At the HSE06 hybrid DFT level, ZnTlAlSe$_3$Te in P1, #1 shows a cell parameter a of 5.717 Å, a lattice parameter b of 5.742 Å, a c-axis length of 7.113 Å, a ρ of 5.595 g/cm³, a nearest-neighbor distance averaged over all atoms of 2.492 Å and a minimum first-shell coordination distance d$_{min}$ of Se of 2.407 Å.
According to DFT-LDA, LaNi3Cu2 in P6/mmm has an average DOS within approximately ±0.4 eV of the Fermi level of 0.675 states/eV per atom.
At the r2SCAN meta-GGA level, Sr$_2$Cd$_4$AlInSi$_2$ in C2, #5 (remark: without LO-TO splitting) shows a highest Γ-point phonon frequency of 311 cm^-1.
According to r2SCAN meta-GGA, LaIrSn$_3$ in I4mm, #107 has an ab-plane electron-phonon resistivity at 300 K of 35.85 μΩ-cm, a 300 K lattice-scattering resistivity along c of 26.57 μΩ-cm, an electron-phonon coupling constant λ of 0.296 and an electronic mean free path at T = 300 K of 9.033 nm.
At the DFT (PBEsol) level, AuSn in P6/mmm (remark: without LO-TO splitting) shows a highest Γ-point phonon frequency of 147 cm^-1.
According to HSE06 hybrid DFT, TaMo$_2$N$_3$ in Amm2, #38 has a heat of formation of -0.59 eV/atom.
At the r2SCAN+D3(BJ) level, 1T-ZrTe$_2$ (+3% uniaxial strain along [11-20]) shows a volume of 31.3 Å³ per atom.
At the r2SCAN+D3(BJ)-ATM level, Pd$_7$Al in Fm$\bar{3}$m, #225 shows an average DOS within approximately ±0.2 eV of the Fermi level of 1.256 states/eV per atom.
According to r2SCAN meta-GGA, ScV$_3$N$_4$ in Cmmm, #65 has a computed energy band gap of 0.00 eV.
At the r2SCAN meta-GGA level, BaCaBiF in P4/nmm, #129 (remark: doubtful) shows a hole effective mass (harmonic mean over directions) of 0.942 m_0.
According to rVV10, Ti$_3$SeO$_5$ in P31m, #157 has a computed smallest direct gap of 1.773 eV.
According to PET-OMat-S (machine-learned potential), SrCaS2 in R-3m has an elastic modulus C$_{44}$ of 41.39 GPa, a Poisson's ratio (Voigt–Reuss–Hill average) of 0.225, a longitudinal acoustic velocity (polycrystalline average) of 5.648 km s⁻¹, a v$_t$ (polycrystal) of 3.366 km s⁻¹ and a Debye temperature from elastic constants of 376.6 K.
At the MACE-MPA-0 (machine-learned potential) level, SrMoF$_6$ in I4/m, #87 (+1% uniaxial strain along [110]) shows a volume of 22.2 Å³ per atom.
At the DFT (PBEsol) level, YHfZn4 in P4/mmm shows a B$_0$ of 90 GPa.
According to DFT-LDA, Ti$_2$HfGa$_5$ in I4mm, #107 has an average DOS within approximately ±0.2 eV of the Fermi level of 0.535 states/eV per atom.
At the r2SCAN meta-GGA level, BaScPt$_2$Zn in I$\bar{4}$m2, #119 shows a room-temperature resistivity of 32.8 μΩ-cm.
At the DFT-LDA level, InGa$_5$PAs$_5$ in Pmm2, #25 shows a volume of 22.6 Å³ per atom.
According to PET-MAD-S 1.6 (machine-learned potential), In$_2$Sn$_2$IBr$_5$ in Cm, #8 has a VRH shear modulus G of 3.24 GPa, a Hill Young's modulus E$_H$ of 8.80 GPa, a maximum zone-centre phonon frequency ω$_{max}$ of the modelled cell of 162.7 cm^-1, a mixing enthalpy with respect to C2/m InSnI$_3$ and C2/m InSnBr$_3$ of 1.606 meV per atom, a Poisson's ratio (Voigt–Reuss–Hill average) of 0.356 and a longitudinal acoustic velocity (polycrystalline average) of 1.814 km s⁻¹.
According to r2SCAN meta-GGA, BaGa$_3$In in I4mm, #107 (on the lattice of BaGa3Al) (remark: without LO-TO splitting) has a highest Γ-point phonon frequency of 195 cm^-1.
At the r2SCAN meta-GGA level, NbVMn$_2$ in Cmmm, #65 shows a cell parameter a of 4.178 Å, a lattice parameter b of 4.184 Å, a c-axis length of 5.924 Å, a ρ of 8.135 g/cm³, a nearest-neighbor distance averaged over all atoms of 2.538 Å and a mean bond length at the Nb site for 14-fold coordination of 2.759 Å.
At the HISS level, Sc$_3$SiTe$_2$ in C2/m, #12 shows an average DOS within approximately ±0.4 eV of the Fermi level of 0.313 states/eV per atom.
According to TM, VRh in Cmmm, #65 has a volume of 13.4 Å³ per atom. Experimentally, VRh (P4/mmm) has a volume of 13.58 Å³/atom (diffraction).
According to HSE06 hybrid DFT, CaZn$_2$In in P4/mmm, #123 (remark: doubtful) has an average band velocity magnitude at E$_F$ of 9.598 10⁵ m/s.
According to EV93, Cd3AsClI2 in Pm has a computed energy band gap of 1.24 eV.
At the r2SCAN+D3(BJ) level, YHCl$_2$ in P6$_3$/mmc, #194 shows a conduction-band effective mass of 1.58 m_0.
At the r2SCAN meta-GGA level, Au$_2$AgZn in Cmmm, #65 shows a volume of 16.7 Å³ per atom.
According to DFT (PBEsol), SrCaSbI in R3m, #160 has a conduction-band effective mass of 0.37 m_0.
According to PBEsol+D3(BJ), InAl$_4$P$_3$As$_2$ in R3m, #160 has a hole effective mass (harmonic mean over directions) of 0.310 m_0.
At the B1WC level, Mg3BN3 in P4/mmm shows a computed energy band gap of 1.28 eV.
At the DFT (PBEsol) level, Mg4HgS2Se3 in R3m (+2.4% shear strain between [11-20] and [0001]) shows a computed smallest direct gap of 0.778 eV.
At the r2SCAN+D3(BJ) level, GaBiS in C2/m, #12 shows a computed energy band gap of 0.32 eV.
According to HSE06 hybrid DFT, MgHgSn$_2$As$_3$P in P1, #1 has a volume of 27.2 Å³ per atom.